First-principles data

When Pb6Se5 (space group C2/m) is calculated with r²SCAN, the volume is 30.6 Å^3/atom. When 1T-TaS2 (space group P-3m1) is calculated with vdW-DF3-opt1, the volume is 18.8 Å^3/atom. Experimentally, TaS2 (Fmm2) has a volume of 35.06 Å³/atom (diffraction). When Rb₂PbCd₂Se₄ (space group C2/m, No. 12) (uniaxial strain ε = +3% along [010]) is calculated with PET-OMat-S+D3(BJ) (machine-learned potential), the volume is 31.1 Å^3/atom. When Rh₄As₄Se₃S (space group R3, No. 146) is calculated with r²SCAN, the volume is 17.4 Å^3/atom.